Computed values

Tl2SnTe (I-42d) by HSE => calculated energy gap 0.0 eV
SiC (C2/m), -3.6% uniaxial strain along [100], other dimensions held by HSE => calculated energy gap 0.8 eV [measured: unstrained SiC (6H, P63mc): band gap 3.05 eV (approximate)]
L10 MnPt by HSE12 => calculated energy gap 0.0 eV [measured: band gap 0 eV (metallic, no gap)]
BiSbV2O8 (No. 3) by GGA-PBEsol => calculated energy gap 2.5 eV
RuIn3 (No. 136) by optB86b-vdW => calculated energy gap 0.2 eV
Y2ZnSi2 (No. 71) by optB88-vdW => calculated energy gap 0.0 eV
K2SrSnTe4 (No. 121), +1.5% uniaxial strain along [100], other dimensions held by GGA-PBEsol => calculated energy gap 0.9 eV
Mg2SnS3O (No. 8), +3.6% shear strain between [001] and [010] by r²SCAN => calculated energy gap 0.8 eV
Co3Al2Ge2 (No. 71) by HSE03 => calculated energy gap 0.0 eV
BaLuTe2 (No. 166), on the lattice of BaLaTe2 by r²SCAN => calculated energy gap 0.0 eV
Sr2NbO4 (No. 139), at 20 GPa by HSE => calculated energy gap 0.0 eV
Al3NAs2 (I-4m2), at 4 GPa by HSEsol => calculated energy gap 1.0 eV